DFT results

In3GaSe2S2 (R3m), at 4.5 GPa; rVV10; V/N: 24.9 Å³/atom
Pd (Fm-3m); r2SCAN; V/N: 14.9 Å³/atom; vs expt.: volume 14.75 Å³/atom (diffraction)
RaMg$_2$Se$_3$ (Immm); r2SCAN; V/N: 27.3 Å³/atom
Pd$_2$PtSn (P4/mmm), -4.5% biaxial strain in the (001) plane; PBEsol; V/N: 15.2 Å³/atom
Ti$_3$TaIr$_2$ (Cmmm); N12; V/N: 15.1 Å³/atom
Ba$_2$MgCu (R3m); optB88-vdW; V/N: 39.7 Å³/atom
Cs5AuO2Se (P4/mmm); r2SCAN; V/N: 37.5 Å³/atom
Sb$_2$Se$_2$Te (R3m), +2.4% uniaxial strain along [1-100]; SevenNet-l3i5+D3(BJ) (machine-learned potential); V/N: 27.7 Å³/atom; vs expt.: unstrained Sb2Se2Te (R3m): volume 28.79 Å³/atom (diffraction)
Al2In3P4Sb (R3m); vdW-DF-cx; V/N: 25.1 Å³/atom
ordered In$_{0.5}$Ga$_{0.5}$P (P3m1); PBEsol; V/N: 22.7 Å³/atom
RuPt$_3$Cu$_2$Al$_6$ (I4mm); TM; V/N: 13.5 Å³/atom
Hf2Zr2C (P-3m1); PBEsol; V/N: 18.6 Å³/atom
ZrPt$_5$ (Cmmm); PBEsol; V/N: 15.7 Å³/atom
TlScF$_6$ (R$\bar{3}$), at 10 GPa; HSE06; V/N: 12.5 Å³/atom
ordered Rb$_{0.5}$K$_{0.5}$O (C2/c); SCAN; V/N: 20.4 Å³/atom
Rb$_2$OsO$_2$F$_4$ (C2/m); r2SCAN; V/N: 16.4 Å³/atom
SrGa$_3$Al$_4$ (P4/mmm); HSE12; V/N: 20.4 Å³/atom
AgIn2PSe2 (I-4m2), -0.5% biaxial strain in the (001) plane; PBEsol; V/N: 26.6 Å³/atom
MgGe2S2Se (Immm); HSE06; V/N: 20.0 Å³/atom
Ta2Ti2MoP5 (P-6m2); PBEsol; V/N: 15.0 Å³/atom
ZrNiSi (P4/nmm); PBEsol; V/N: 14.8 Å³/atom
TiCoPdGa (I$\bar{4}$m2), at 4 GPa; r2SCAN; V/N: 13.2 Å³/atom
wurtzite CdSe, at 0.5 GPa; WC; V/N: 27.8 Å³/atom; vs expt.: CdSe (P63mc) at ambient pressure: volume 28.05 Å³/atom (diffraction)
ordered Hg$_{0.5}$Mg$_{0.5}$Se (Pmc2$_1$); LDA; V/N: 27.3 Å³/atom
Hf2Pd3Ag (P4mm), -0.5% uniaxial strain along [001]; r2SCAN; V/N: 17.2 Å³/atom
SrBeAsH (P3m1); PET-OMAD-S (machine-learned potential); V/N: 15.8 Å³/atom
ordered Sc$_{0.25}$In$_{0.5}$Al$_{0.25}$N (Cmmm); PBEsol; V/N: 11.2 Å³/atom
B$_2$Al$_2$N$_3$As (Cmm2); PBEsol; V/N: 10.2 Å³/atom
PdHgS$_2$ (P3m1); PBEsol; V/N: 19.9 Å³/atom
CaMoO4 (P21/c); r2SCAN; V/N: 33.4 Å³/atom; vs expt.: CaMoO4 (I41/a): volume 12.98 Å³/atom (diffraction)
LaPdAg2 (R3m); optB88-vdW; V/N: 22.5 Å³/atom
beta-SeO$_2$; SCAN+rVV10; V/N: 13.9 Å³/atom; vs expt.: SeO2 (P42/mbc): volume 14.65 Å³/atom (173 K, diffraction)